With vdW-DF-cx, we obtain for alpha-ThSi2-type lanthanum disilicide a formation energy per atom of -0.72 eV/atom. In the lab, it shows a formation enthalpy of -183 kJ/mol (298 K).
With optB86b-vdW, we obtain for wulfenite (lead molybdate) a bulk modulus B<sub>0</sub> of 74 GPa. In the lab, it shows a bulk modulus of 64 GPa (scheelite type, high-pressure unit-cell compression).
With r2SCAN+D4, we obtain for zinc-blende ZnTe an a-axis lattice constant of 6.089 Å. In experiments on it, a = 6.08 Å (zincblende (B3)).
Calculations on rhombohedral perovskite cesium germanium iodide (at the r2SCAN+rVV10 geometry) with G₀W₀@r2SCAN yield a calculated direct band gap of 1.43 eV. Measurements on it find a band gap of 1.6 eV.
With LC-ωPBE, we obtain for orthorhombic cesium lead bromide (at the r2SCAN+rVV10 geometry) a calculated direct band gap of 6.86 eV.
Calculations on orthorhombic SrHfO<sub>3</sub> (strontium hafnate) [Pnma] with r2SCAN0 yield a V/N of 13.5 Å³/atom.
Calculations on orthorhombic potassium sulfate with DFT-LDA (remark: the highest polar mode's) yield a frequency of the q = 0 transverse optical mode of 1169 cm-1.
Calculations on CdI2-type iron(II) iodide (using the Hubbard-U-corrected r2SCAN-rVV10 structure) with G₀W₀@HSE06 with spin-orbit coupling yield a calculated energy band gap of 3.01 eV.
With revPBE, we obtain for beta-silver telluride [P2<sub>1</sub>/c] an a-axis lattice constant of 8.108 Å, a lattice parameter b of 4.593 Å, a unit-cell parameter c of 9.215 Å and a unit cell parameter beta of 121.72 deg. When Ag2Te (P21/c) is measured, a = 8.162, b = 4.467, c = 8.973 Å (monoclinic beta phase, P21/c setting, on the paper's own axes).
Calculations on Ni2TiAl [Fm-3m] with vdW-DF2 yield a V/N of 13.5 Å³/atom.
With DFT (PBE), we obtain for Mn<sub>5</sub>Si<sub>3</sub>O<sub>12</sub> garnet an isotropic shear modulus of 46.0 GPa, a polycrystalline Young's modulus E of 124 GPa and a polycrystalline Poisson's ratio ν of 0.344.
Calculations on orthoferrosilite (ferrous metasilicate) with B3LYP yield a V/N of 11.6 Å³/atom. Measurements on FeSiO3 (Pbca) find a volume of 10.94 Å³/atom (diffraction).
Calculations on hcp cobalt [P6<sub>3</sub>/mmc] with revPBE+D3 yield a bulk modulus B<sub>0</sub> of 236 GPa. Experimentally, it has a bulk modulus of 199 GPa.
With LC-ωPBE, we obtain for chalcopyrite CuAlS2 [I-42d] (on the r2SCAN structure) a calculated direct band gap of 7.92 eV. When it is measured, the band gap is 3.5 eV (chalcopyrite).
Calculations on Mn5Si3-type Y<sub>5</sub>Si<sub>3</sub> with DFT (PBEsol) yield a V/N of 23.9 Å³/atom.
Calculations on cubic sodium chlorate with revTPSS yield a bulk modulus B<sub>0</sub> of 21 GPa. Experiment gives it a bulk modulus of 25.58 GPa (cubic, 298 K, adiabatic, from single-crystal constants, ultrasonic pulse).
Calculations on antifluorite magnesium plumbide with revTPSS yield a formation energy per atom of -0.03 eV/atom. When it is measured, the formation enthalpy is -52.72 kJ/mol (antifluorite, 300 K).
With SCAN, we obtain for SrIn2O4 [Pnma] a V/N of 13.2 Å³/atom. In the lab, it shows a volume of 13.10 Å³/atom (diffraction).
With HSEsol, we obtain for CsCl-type YIr a spin moment per Ir atom of 0.27 μB.
Calculations on half-Heusler hafnium nickel tin with PBE0 yield a V/N of 18.7 Å³/atom. Experimentally, it has a volume of 18.77 Å³/atom (diffraction).
With HSE06 with spin-orbit coupling, we obtain for zero-dimensional perovskite tetracesium lead hexabromide [R-3c] (at the r2SCAN+rVV10 geometry) a calculated direct band gap of 3.95 eV. Measurements on Cs4PbBr6 (R-3c) find an optical gap of 3.6 eV (powder, 295 K, diffuse reflectance).
With r2SCAN0, we obtain for Ba6SbB3S12 [P21/c] a formation energy per atom of -1.71 eV/atom.
With DFT (PBEsol), we obtain for orthorhombic Sr<sub>4</sub>V<sub>2</sub>O<sub>4</sub>(Se<sub>2</sub>O<sub>5</sub>)(SeO<sub>3</sub>)<sub>4</sub> [Fdd2] a V/N of 14.8 Å³/atom. When it is measured, the volume is 14.90 Å³/atom (296 K, diffraction).
With r2SCAN+rVV10, we obtain for delafossite copper gallium oxide [R-3m] a V/N of 10.8 Å³/atom. In the lab, it shows a volume of 11.32 Å³/atom (diffraction).